DFT results

HfSn2S6 [R-3] by rVV10 (remark: without LO-TO splitting) → maximum zone-center phonon frequency (no LO-TO splitting) 311 cm⁻¹
In2Al3As3P2 [Imm2] by r2SCAN (remark: without LO-TO splitting) → maximum zone-center phonon frequency (no LO-TO splitting) 419 cm⁻¹
HgSn<sub>2</sub>Pb<sub>2</sub>Se<sub>5</sub> [Cm] by PET-MAD-S 1.6 (machine-learned potential) (remark: without LO-TO splitting) → maximum zone-center phonon frequency (no LO-TO splitting) 217 cm⁻¹
LiI [P-3m1], [1-100] axis strained uniaxially by +0.5% by HSE06+D3 (remark: without LO-TO splitting) → maximum zone-center phonon frequency (no LO-TO splitting) 289 cm⁻¹ [experimental value: LiI (Fm-3m): highest zone-centre phonon = 144 cm⁻¹ (film, far-infrared transmission)]
Pd<sub>5</sub>Hf [Cmmm], cell parameters taken from TiPd<sub>5</sub> by HSE06 (remark: without LO-TO splitting) → maximum zone-center phonon frequency (no LO-TO splitting) 225 cm⁻¹
ZnSiN<sub>2</sub> [I-42d] by SevenNet-l3i5 (machine-learned potential) (remark: without LO-TO splitting) → maximum zone-center phonon frequency (no LO-TO splitting) 863 cm⁻¹
In<sub>2</sub>Ba<sub>2</sub>O<sub>5</sub> [P2<sub>1</sub>/c] by PBEsol (remark: without LO-TO splitting) → maximum zone-center phonon frequency (no LO-TO splitting) 815 cm⁻¹
SnZrHfC [P-3m1] by PET-OMat-S (machine-learned potential) (remark: without LO-TO splitting) → maximum zone-center phonon frequency (no LO-TO splitting) 576 cm⁻¹
In<sub>2</sub>LiSbS<sub>2</sub> [I-4m2] by PBEsol (remark: without LO-TO splitting) → maximum zone-center phonon frequency (no LO-TO splitting) 387 cm⁻¹
Bi<sub>3</sub>AsSe<sub>6</sub> [R3m], -1% (0001) biaxial strain by r2SCAN+D3(BJ) (remark: without LO-TO splitting) → maximum zone-center phonon frequency (no LO-TO splitting) 214 cm⁻¹
Pd3TeSe5 [R3] by r2SCAN (remark: without LO-TO splitting) → maximum zone-center phonon frequency (no LO-TO splitting) 220 cm⁻¹
Cs<sub>2</sub>SiCl<sub>5</sub>I [I4mm] by PET-MAD-S 1.6+D3(BJ) (machine-learned potential) (remark: without LO-TO splitting) → maximum zone-center phonon frequency (no LO-TO splitting) 406 cm⁻¹